double perovskite OsFeCa2O6, substitutional Ta on the Os site (Ta_Os), 1 in 4 | HSE06 hybrid DFT (remark: doubtful) | theoretical widest band gap in the vicinity of the Fermi level 2.296 eV | theoretical highest occupied to lowest unoccupied eigenvalue gap 2.296 eV | net spin magnetic moment per cell 11 μB | maximum spin magnetic moment on a single atom 4.182 μB [observed: undoped OsFeCa2O6 (P21/c): band gap 1.2 eV]
TaSe2H in R3m, neutral missing H atom (v_H), 28-atom cell | M08-SO (remark: doubtful: the moment doesn't fit the electron count, so bands are partly filled on this k-mesh) | theoretical widest band gap in the vicinity of the Fermi level 0.656 eV | theoretical highest occupied to lowest unoccupied eigenvalue gap 0.000 eV | net spin magnetic moment per cell 0.750 μB | maximum spin magnetic moment on a single atom 0.199 μB
MoSr3O6 in R-3, substitutional K on the Sr site (K_Sr), 1 in 12 | r²SCAN+D3(BJ)-ATM (remark: doubtful) | theoretical widest band gap in the vicinity of the Fermi level 1.859 eV
Bi2OS2 in Cmme, substitutional P on the S site (P_S) (4-fold site), 1 in 12 | HSE06+D3(BJ) (remark: doubtful: a missing or small moment may come from starting with too little spin, or none) | theoretical widest band gap in the vicinity of the Fermi level 0.835 eV | theoretical highest occupied to lowest unoccupied eigenvalue gap 0.000 eV | net spin magnetic moment per cell 0.000 μB | maximum spin magnetic moment on a single atom 0.000 μB [observed: undoped Bi2OS2 (tetragonal layered, CeOBiS2 type, P4/nmm): band gap 0.99 eV (powder, diffuse reflectance)]
ordered Ga0.5Al0.5Te0.25Se0.75 in P3m1, neutral missing Se atom (v_Se) (site 2 of 6), 48-atom cell | SCAN0 | theoretical widest band gap in the vicinity of the Fermi level 1.540 eV | theoretical highest occupied to lowest unoccupied eigenvalue gap 1.540 eV
Cs2SeF2Cl4 in I4/mmm, substitutional Sb on the Se site (Sb_Se), 1 in 4 | HSE06 hybrid DFT | theoretical widest band gap in the vicinity of the Fermi level 1.281 eV | theoretical highest occupied to lowest unoccupied eigenvalue gap 1.192 eV | net spin magnetic moment per cell 1 μB | maximum spin magnetic moment on a single atom 0.180 μB
Ga2Al5N7 in Imm2, O substituting for N (site 2 of 4), 14.3% O | HSE06 hybrid DFT (remark: doubtful: the cells may differ in a second way, such as a distortion that only some of them made, so their differences needn't come from the stated change) | theoretical widest band gap in the vicinity of the Fermi level 3.283 eV | theoretical highest occupied to lowest unoccupied eigenvalue gap 0.000 eV
Ga9TeSe5S3 in P31m, close pair | GW (G₀W₀@r²SCAN) | theoretical widest band gap in the vicinity of the Fermi level 1.994 eV | theoretical highest occupied to lowest unoccupied eigenvalue gap 1.994 eV
A-type Pm2O3 | HSE06 hybrid DFT (remark: 4f levels left out) | theoretical widest band gap in the vicinity of the Fermi level 5.302 eV | theoretical highest occupied to lowest unoccupied eigenvalue gap 5.302 eV
alpha-PbO2-type GeO2, substitutional B on the Ge site (B_Ge), 1 in 8 | HSE06 hybrid DFT | theoretical widest band gap in the vicinity of the Fermi level 1.937 eV | theoretical highest occupied to lowest unoccupied eigenvalue gap 1.857 eV | net spin magnetic moment per cell 1 μB | maximum spin magnetic moment on a single atom 0.628 μB [observed: undoped GeO2 (rutile, P42/mnm): band gap 4.68 eV (10 K, optical absorption)]
CaPS3 in P21/c, substitutional Ge on the P site (Ge_P), 1 in 8 | DFT-LDA | theoretical widest band gap in the vicinity of the Fermi level 2.547 eV | theoretical highest occupied to lowest unoccupied eigenvalue gap 0.101 eV
ordered Cd0.5Zn0.5SiAs2 in I-4 | HSE06 hybrid DFT | theoretical widest band gap in the vicinity of the Fermi level 1.702 eV | theoretical highest occupied to lowest unoccupied eigenvalue gap 1.702 eV
LaAgCdP2 in P3m1, neutral Cd-on-La antisite, 45-atom cell | SCAN+rVV10 | theoretical widest band gap in the vicinity of the Fermi level 0.480 eV | theoretical highest occupied to lowest unoccupied eigenvalue gap 0.000 eV
chalcopyrite InCuTe2, substitutional S on the Te site (S_Te), 1 in 16 | DD-r²SCANH | theoretical widest band gap in the vicinity of the Fermi level 0.826 eV | theoretical highest occupied to lowest unoccupied eigenvalue gap 0.826 eV [observed: undoped InCuTe2 (chalcopyrite, I-42d): band gap 0.95 eV (298 K)]
Ba2LaTaO6 in R-3, Hf substituting for La, 1 in 4 | r2SCAN meta-GGA | theoretical widest band gap in the vicinity of the Fermi level 3.761 eV | theoretical highest occupied to lowest unoccupied eigenvalue gap 0.000 eV
Ga6N5P in R3 | mTASK | theoretical widest band gap in the vicinity of the Fermi level 2.129 eV | theoretical highest occupied to lowest unoccupied eigenvalue gap 2.129 eV
V2CdBr6, neutral Br vacancy (next to 1 Cd and 2 V) in a sheet, 27-atom cell | HSE06+SOC (remark: not the ground state) | theoretical widest band gap in the vicinity of the Fermi level 2.653 eV | theoretical highest occupied to lowest unoccupied eigenvalue gap 0.610 eV | net spin magnetic moment per cell 17 μB | maximum spin magnetic moment on a single atom 2.679 μB | maximum absolute m_orb over all atomic sites 0.081 μB
SnCdCu2Te4 in I-42m, substitutional Si on the Te site (Si_Te), 1 in 16 | HSE06 hybrid DFT | theoretical widest band gap in the vicinity of the Fermi level 0.297 eV | theoretical highest occupied to lowest unoccupied eigenvalue gap 0.000 eV
BaAl2Ti2O8 in P-3 | HSE06 hybrid DFT | theoretical widest band gap in the vicinity of the Fermi level 6.567 eV | theoretical highest occupied to lowest unoccupied eigenvalue gap 6.567 eV
ReRb2FCl5 in I4mm, neutral missing Re atom (v_Re), 36-atom cell | HSE06 hybrid DFT | theoretical widest band gap in the vicinity of the Fermi level 0.611 eV | theoretical highest occupied to lowest unoccupied eigenvalue gap 0.000 eV | net spin magnetic moment per cell 5 μB | maximum spin magnetic moment on a single atom 1.146 μB
LiCN4H2O, sheet | HSE06 hybrid DFT | theoretical widest band gap in the vicinity of the Fermi level 5.668 eV | theoretical highest occupied to lowest unoccupied eigenvalue gap 5.668 eV
Cd5S2Se3 in Cm, Mg substituting for Cd (site 4 of 5), 1 in 15 | r2SCAN meta-GGA | theoretical widest band gap in the vicinity of the Fermi level 1.147 eV | theoretical highest occupied to lowest unoccupied eigenvalue gap 1.147 eV
NiNaAsO4 in R-3, substitutional H on the O site (H_O) (3-fold site), 1 in 24 | HSE06 hybrid DFT | theoretical widest band gap in the vicinity of the Fermi level 2.362 eV | theoretical highest occupied to lowest unoccupied eigenvalue gap 2.362 eV | net spin magnetic moment per cell 11 μB | maximum spin magnetic moment on a single atom 1.753 μB
wolframite-type TaGaO4, substitutional Ni on the Ga site (Ni_Ga), 12.5% Ni | DD-r²SCANH (remark: doubtful) | theoretical widest band gap in the vicinity of the Fermi level 2.827 eV [observed: undoped TaGaO4 (P2/c): band gap 4.61 eV (powder, diffuse reflectance)]
AgNaF6 in R-3, neutral missing Na atom (v_Na), 32-atom cell | HSE06 hybrid DFT | theoretical widest band gap in the vicinity of the Fermi level 2.834 eV | theoretical highest occupied to lowest unoccupied eigenvalue gap 0.000 eV | net spin magnetic moment per cell 1 μB | maximum spin magnetic moment on a single atom 0.131 μB
benitoite-type BaSi4O9 | GW (G₀W₀@HSE06) | theoretical widest band gap in the vicinity of the Fermi level 7.444 eV | theoretical highest occupied to lowest unoccupied eigenvalue gap 7.444 eV
ordered In0.6Ga0.4P in Imm2 | CAM-B3LYP | theoretical widest band gap in the vicinity of the Fermi level 4.225 eV | theoretical highest occupied to lowest unoccupied eigenvalue gap 4.225 eV
Si2Se, Bi substituting for Se in a sheet, 1 in 16 | HSE06 hybrid DFT | theoretical widest band gap in the vicinity of the Fermi level 0.572 eV | theoretical highest occupied to lowest unoccupied eigenvalue gap 0.572 eV | net spin magnetic moment per cell 1 μB | maximum spin magnetic moment on a single atom 0.327 μB
NiCs2As2 in C2/c, substitutional P on the As site (P_As), 1 in 12 | HSE12s (remark: doubtful: the step to a band edge, which was taken from another method's bands, may not hold here) | theoretical widest band gap in the vicinity of the Fermi level 1.890 eV | theoretical highest occupied to lowest unoccupied eigenvalue gap 1.890 eV
SnGe5SSe5 in Pm, neutral Se vacancy (site 5 of 5), 24-atom cell | HSE06 hybrid DFT | theoretical widest band gap in the vicinity of the Fermi level 0.741 eV | theoretical highest occupied to lowest unoccupied eigenvalue gap 0.741 eV
Ca2SnO4 in Pbam, P substituting for O (4-fold site), 1 in 16 | HSE06 hybrid DFT | theoretical widest band gap in the vicinity of the Fermi level 1.371 eV | theoretical highest occupied to lowest unoccupied eigenvalue gap 1.371 eV | net spin magnetic moment per cell 1 μB | maximum spin magnetic moment on a single atom 0.527 μB [observed: undoped Ca2SnO4 (Pbam): band gap 5.05 eV]
ZrSnS3Se in Cm, neutral Zr vacancy, 36-atom cell | PBE0 | theoretical widest band gap in the vicinity of the Fermi level 1.767 eV | theoretical highest occupied to lowest unoccupied eigenvalue gap 1.767 eV